| crystal | space group | case | experiment | method | remark | result |
|---|---|---|---|---|---|---|
| Zr$_{2}$Nb$_{3}$CrN$_{6}$ | P3m1 | - | - | DFT-PBEsol | - | crystallographic density D$_{x}$ 7.835 g cm⁻³; average nearest-neighbor distance 2.173 Å; lattice constant a 3.118 Å; lattice parameter c 15.04 Å; average Zr-site bond length (6 nearest neighbors) 2.253 Å |
| TaSe$_{5}$ | Cmcm | at p = 3 GPa | - | rVV10 | - | atomic volume 23.6 Å³/atom |
| Al$_{3}$Te$_{2}$Se$_{2}$ | C2/m | under biaxial strain of +0.75% in the (100) plane | - | WC | - | atomic volume 23.8 Å³/atom |
| KAgC$_{2}$N$_{2}$ | R$\bar{3}$m | -2% [1$\bar{1}$00] uniaxial strain | unstrained KAgC2N2 (P-31c): volume = 23.02 Å³/atom (diffraction) | DFT-PBEsol | - | atomic volume 23.2 Å³/atom |
| HfZrW4 | F-43m | on the lattice of HfZrCo4 | - | DFT (r2SCAN) | - | N(E) within ~0.2 eV of E$_{F}$ 0.341 states/eV per atom |
| Ca$_{3}$TaO$_{6}$ | C2/m | - | - | MACE-MPA-0 (machine-learned potential) | - | Voigt–Reuss–Hill shear modulus 34.67 GPa; Hill-averaged Young's modulus 93.27 GPa; polycrystalline Poisson's ratio ν (Hill average) 0.345; aggregate compressional wave velocity V$_{P}$ 5.600 km s⁻¹; transverse acoustic velocity v$_{T}$ in polycrystalline form 2.723 km s⁻¹; elastic Debye temperature θ$_{D}$ 377.0 K |
| W$_{2}$Ru$_{4}$IrPt | P1 | - | - | HISS | doubtful: it includes the strain energy of another functional's geometry | ΔE vs. Amm2 order -3.727 meV atom⁻¹ |
| Cu2PbS3 | Cc | - | - | N12 | doubtful: it includes the strain energy of another functional's geometry | formation energy per atom -0.14 eV per atom |
| TaMnCu$_{6}$ | P4/mmm | lattice fixed to that of TaMnNi$_{6}$ | - | hybrid DFT (HSE06) | - | magnetic moment 0.39 μ_B/atom |
| BaIr$_{2}$B$_{2}$ | I4/mmm | - | - | HSEsol | - | N(E) within ~0.2 eV of E$_{F}$ 0.164 states/eV per atom |
| Ag$_{2}$MoTe$_{4}$ | I$\bar{4}$2m | - | - | r2SCAN+rVV10 | - | frequency of the lowest Γ-point optical mode (negative values denote imaginary frequencies) 41.20 cm^-1 |
| K$_{6}$OSe$_{2}$ | P$\bar{3}$m1 | +4.5% shear, axes [1$\bar{1}$00] and [0001] | - | DSH | - | lowest photon energy hν with α ≥ 10 μm⁻¹ 4.684 eV; R(589 nm) 8.243 %; refractive index at a wavelength of 589 nm 1.806; imaginary refractive index (589 nm) 0.000; refractive index at a wavelength of 193 nm 2.570; imaginary refractive index (193 nm) 0.530 |